## Co₃Fe (No. 25)
EAM (force field) results
average volume per atom: 11.2 Å³/atom

## hexagonal diamond Si
GW (G₀W₀@PBE) results
calculated bandgap: 0.97 eV
experiment: band gap = 1.2 eV (4-layer polytype, optical transmission)

## AlGa₂Sb₃ (No. 156), (0001) biaxial strain, ε = -0.8%
HSE06@PBE results
calculated lowest direct bandgap: 0.704 eV

## Ga3AlN4 (P3m1), at 20 GPa
PET-MAD-S 1.6 (machine-learned potential) results
average volume per atom: 10.2 Å³/atom